Calculated properties

Crystal, Symmetry, Case, observed, Functional, Remark, Work function [eV]
AuCu2Sn3(110) surface, C2/m, 12.4 Å film, -, DFT (LDA), -, 4.50
MnP-type ruthenium arsenide(001) surface, -, 9.5 Å film, -, DFT-PBEsol, -, 4.92
Zn2Al5, C2/m, "(100) surface, 9.4 Å film", -, rev-vdW-DF2, -, 4.18
PdSeS(100) surface, Pca2_1, 11.5 Å film, -, revPBE, -, 4.47
NbMo, Cmmm, "(100) surface, 6.5 Å film", -, DFT-PBE, -, 3.75
W2Ta(10-10) surface, P-3m1, 15.8 Å film, -, DFT-PBEsol, -, 4.28
D022 tantalum trialuminide(100) surface, I4/mmm, 3.9 Å film, "TaAl3 (phase not stated): work function = 3 eV (1500 K, approximate)", RPBE, -, 4.19
TiSnS2Se2, -, free-standing 2D crystal, -, MS2, doubtful, 5.94
Ca2CuO2Cl2 (calcium copper oxychloride), I4/mmm, "(100) face, 3.8 Å film", -, DFT-r2SCAN, -, 5.33
MoC (molybdenum monocarbide), F-43m, "(110) face, 11.5 Å film", MoC (phase not stated): work function = 3.8 eV, DFT-PBE, -, 4.85
ScTaC2(11-20) surface, R-3m, 4.8 Å film, -, DFT-PBE, -, 3.89
MnP, -, "(100) film, about 8 Å thick, with Te for the outermost P", -, DFT (LDA), -, 4.63
WC-type niobium nitride(11-20) surface, -, 8.8 Å film, NbN (phase not stated): work function = 3.92 eV, DFT-r2SCAN, -, 4.13
TaWS4, -, free-standing 2D crystal, -, optB88-vdW, -, 5.95
MnS, Fm-3m, "(110) surface, 10.1 Å film", -, DFT (LDA), -, 4.61
ZrSnSe4, C2/m, "free-standing 2D crystal, 4 layers", -, DFT-r2SCAN, -, 6.08
bcc chromium(111) surface, -, 5.7 Å film, Cr (Im-3m): work function = 4.6 eV (average value), DFT-PBEsol, doubtful, 4.08
WMoTe4, Pmn21, "sheet, 2 layers", -, PBE+D3(BJ), -, 4.44
WMo(010) surface, Cmmm, 13.5 Å film, -, DFT-PBEsol, -, 4.45
PdPTe(010) surface, Cm, 7.3 Å film, -, DFT (LDA), -, 4.89
MnNiAl2(110) surface, P4/mmm, 7.8 Å film, -, rev-vdW-DF2, -, 4.84
ZrWC, P3m1, "(11-20) surface, 7.8 Å film", -, DFT (LDA), -, 3.62
CrN (chromium nitride), P-6m2, "(11-20) face, 6.7 Å film", -, DFT-PBE, -, 4.52
YSc2N3, I4/mmm, "(110) surface, 9.3 Å film", -, DFT-PBEsol, -, 3.25
AgInSe2 (silver indium selenide), P4/nmm, "(100) face, 5.9 Å film", -, WC, -, 4.78
PdTa2S3Se3, -, free-standing 2D crystal, -, DFT-PBE, doubtful, 5.45
MnAl, P4/mmm, "(110) surface, 11.6 Å film", -, DFT-PBEsol, -, 4.63
HfTaSe4, C2/m, "free-standing 2D crystal, 2 layers", -, optB88-vdW, -, 5.07
Ge2SiC(11-20) surface, R3m, 8.8 Å film, -, DFT-r2SCAN, -, 4.59
CdI2-type titanium ditelluride, -, "free-standing 2D crystal, 2 layers", "TiTe2 (1T-CdI2 type, P-3m1): work function = 5.5 eV ((001) face, very-low-energy electron diffraction)", optB86b-vdW, -, 5.06
CrB-type strontium monosilicide(001) surface, -, 12.2 Å film, -, DFT-PBEsol, -, 2.91
Cr3Te2Se, P-6m2, "(11-20) surface, 3.8 Å film", -, DFT-PBE, -, 4.17